First-principles data

PBE predicts that ZnSnCTe in I2₁2₁2₁ (under biaxial strain of -1% in the (001) plane) has a lattice constant a of 5.321 Å, a lattice constant b of 5.438 Å, a lattice constant c of 12.24 Å, a density of 6.068 g/cm³, a mean distance to the nearest neighbour of 2.293 Å and a shortest distance from Sn to its first shell of neighbours of 2.216 Å.

PW91 predicts that Cu₂SnS₃ in Cc (-3% biaxial (001) strain at constant perpendicular cell length) has a computed band gap of 0.0 eV.

PET-OMAD-S (machine-learned potential) gives ordered Sc₀.₅Ga₀.₅N in R3̄m a volume of 10 Å³/atom.

HSE06@PBE predicts that B4 ZnO ([0001], [112̄0] shear strain component = +1.8%) has a computed band gap of 2.4 eV. When unstrained ZnO (wurtzite, P63mc) is measured, the band gap is 3.37 eV.

PBEsol predicts that InGaPAs in R3m ([0001] axis strained uniaxially by +0.75%) (remark: without LO-TO splitting) has a highest zone-center phonon frequency of 312 cm-1.

PBEsol gives Pb2TiSnO6 in Pmm2 (at 8 GPa) a lattice constant a of 3.944 Å, a lattice constant b of 7.836 Å, a lattice constant c of 4.022 Å, a density of 9.043 g/cm³, a mean distance to the nearest neighbour of 2.033 Å and a shortest distance from Sn to its first shell of neighbours of 1.968 Å.

LDA predicts that anatase HfO₂ has a lowest optical phonon at the zone centre (negative if imaginary) of 118.9 cm⁻¹, a mean electronic relative permittivity of 4.087, a long-wavelength refractive index (mean over directions) of 2.022 and a birefringence (extraordinary less ordinary index) of -0.022. As measured, HfO2 (phase not stated) has an electronic permittivity of 4 (refractive index squared) and a refractive index of 2.08 (at 480 nm).

PBEsol+D3(BJ) gives ordered In₀.₇₅Ga₀.₂₅Sb in Pm (remark: doubtful: it includes the strain energy of another functional's geometry) a formation energy of 0.0 eV/atom.

r2SCAN predicts that orthorhombic PtSi in Pnma (under biaxial strain of -1.5% in the (010) plane) has a lattice constant a of 5.527 Å, a lattice constant b of 3.674 Å, a lattice constant c of 5.869 Å, a density of 12.44 g/cm³, a mean distance to the nearest neighbour of 2.407 Å and a shortest distance from Pt to its first shell of neighbours of 2.407 Å. In the lab, PtSi (Pnma) shows a = 5.595, b = 3.603, c = 5.932 Å (diffraction, on the paper's own axes). In the lab, unstrained PtSi (MnP type, Pnma) shows a density of 12.4 g/cm³.

vdW-DF-cx gives Al₄GaP₇N₁₂ in P3m1 (remark: doubtful: it includes the strain energy of another functional's geometry) a formation energy of -0.2 eV/atom.

PET-OMat-S (machine-learned potential) predicts that PbFe₂SnO₆ in R3 has an elastic constant C44 of 42.56 GPa, a Poisson's ratio (Hill average) of 0.321, a longitudinal speed of sound in a polycrystal of 5.303 km/s, a transverse speed of sound in a polycrystal of 2.721 km/s and an elastic Debye temperature of 390.3 K.

PBE predicts that ordered Zr₀.₅Ti₀.₅O₂ in I4̄m2 (under biaxial strain of -0.8% in the (001) plane) has a lattice constant a of 3.888 Å, a lattice constant c of 10.38 Å, a density of 4.301 g/cm³, a mean distance to the nearest neighbour of 1.996 Å, a shortest distance from Zr to its first shell of neighbours of 2.034 Å and a longest distance from Zr to its first shell of neighbours of 2.200 Å. Experimentally, unstrained Zr0.5Ti0.5O2 (orthorhombic, Pbcn) has a density of 5.15 g/cm³ (theoretical density from unit cell).

BLYP predicts that La₂FeAlO₆ in P4/mmm (remark: doubtful) has a largest spin moment on one atom of 2.136 μB.

PET-OMat-S (machine-learned potential) predicts that BaGa₂ZrO₆ in P4/mmm has a lowest optical phonon at the zone centre (negative if imaginary) of -283.9 cm⁻¹.

r2SCAN predicts that NaZnCO₃F in P6̄m2 (under an applied pressure of 6 GPa) (remark: doubtful) has a hole mass (harmonic mean over directions) of 2.484 m_e.

PBEsol predicts that ordered Hf₀.₅Zr₀.₅O₂ in Cmmm ([100] axis strained uniaxially by +3%) has a computed band gap of 3.4 eV.